At the r²SCAN level, monoclinic Cu₂RhSe₄ [P2/m] shows a volume per atom of 19.1 Å³ per atom.

At the r2SCAN+rVV10 level, monoclinic Na₆At₅Cl [C2/m] shows a volume per atom of 33.4 Å³ per atom.

At the r²SCAN level, rhombohedral LuCmN₂ [R3̄m] shows a volume per atom of 14.6 Å³ per atom.

According to r²SCAN, tetragonal YMg₃Ag₄ [P4/mmm] has a volume per atom of 19.8 Å³ per atom.

In the lab, V6O11 (P-1) shows a volume of 10.00 Å³/atom (diffraction). At the r2SCAN+U level, orthorhombic V₆O₁₁ [Cmcm] shows a volume per atom of 11.0 Å³ per atom.

At the r2SCAN+rVV10 level, BaMgBiSb [I4/mmm] shows a volume per atom of 32.9 Å³ per atom.

In the lab, K3Nb3O6(BO3)2 (P-62m) shows a volume of 13.29 Å³/atom (diffraction). At the r²SCAN level, K3Nb3O6(BO3)2 [P-62m] shows a volume per atom of 13.2 Å³ per atom.

At the r2SCAN+rVV10 level, tetragonal BaCdSbH [P4/nmm] shows a volume per atom of 25.0 Å³ per atom.